* antifluorite potassium sulfide, uniaxial [111] strain of +3%: PET-OMAD-S (machine-learned potential) energy relative to the unstrained cell 2.170 meV/atom, uniaxial stress, positive in tension 0.695 GPa
* cubic barium (Ba) [Im-3m]: DFT (PBEsol) volume 58.1 Å³ per atom [experimental value: volume 62.50 Å³/atom (5 K, diffraction)]
* Cs2TlVSe4 [I-42m], -2.25% uniaxial strain along [110]: GLLB-SC calculated band gap 2.75 eV
* tetragonal hafnium titanate (HfTiO4) [I41md], uniaxially strained by +3.6% along [001], zero transverse strain: r2SCAN meta-GGA (remark: without LO-TO splitting) top optical phonon 781 cm⁻¹
* orthorhombic MgCd2ZnSe4 [Pmm2]: DFT (PBEsol) mean electron mass 0.10 electron masses
* orthorhombic Mn2SnTe4 [Cmmm]: r2SCAN meta-GGA (remark: not the ground state) energy of formation -0.37 eV per atom
* cubic ScAgCuCd [F-43m], in the unit cell of ScAgCuIn: HSE06 hybrid DFT (remark: without LO-TO splitting) top optical phonon 211 cm⁻¹
* trigonal BaMgAg2V2O8 [P-3]: SCAN+rVV10 volume 13.3 Å³ per atom
* monoclinic K2Li4LaAcAs4 [C2/m], (001) biaxial strain, ε∥ = +1%, ε⊥ = 0: r2SCAN meta-GGA (remark: without LO-TO splitting) top optical phonon 379 cm⁻¹
* rhombohedral La6BiO12 [R-3]: DFT (PBEsol) density of states within about 0.4 eV of the Fermi level 0.848 states/eV per atom
* tetragonal AgAuAl2S4 [I-4]: DFT (PBEsol) mean electron mass 0.18 electron masses
* MgZn4SeTe4 [Imm2], +2.4% uniaxial strain along [001], other dimensions held: r2SCAN meta-GGA mean distance to the nearest neighbour 2.638 Å, shortest distance from Zn to its first shell of neighbours 2.539 Å, longest distance from Zn to its first shell of neighbours 2.666 Å
* rhombohedral LuBiO3 [R-3]: SCAN0 calculated band gap 4.65 eV
* trigonal Mg3Mn2HgS6 [P3m1]: r2SCAN+rVV10 (remark: not the ground state) energy of formation -1.26 eV per atom
* tetragonal Ti2ZnSb3 [P-4m2]: OFR2 density of states within about 0.2 eV of the Fermi level 0.636 states/eV per atom
* Ba2CN2Cl2 [C2/m], on the lattice of Sr2CN2Cl2: N12 calculated smallest direct gap 4.497 eV